Calculated properties

When Fe2Ga2VO8 (space group C2/m) is calculated with r2SCAN+U, the calculated smallest direct gap is 1.54 eV.
We ran HSE06+D3 on boron nitride (space group No. 194) and found that its calculated smallest direct gap is 5.51 eV, its crystal density is 2.17 g/cm3 and its signed distance to the hull of all other phases (positive above) is 41 meV per atom. In the lab, it shows a density of 2.27 g/cm³ (h-BN). In the lab, BN (hexagonal (h-BN), P63/mmc) shows a smallest direct gap of 6.4 eV (film, 300 K, photocurrent spectroscopy).
We ran HSE on BaMn4F11 (space group P21) and found that its calculated smallest direct gap is 1.52 eV.
When AgBI4 (space group No. 82) is calculated with HSE, the calculated smallest direct gap is 4.12 eV.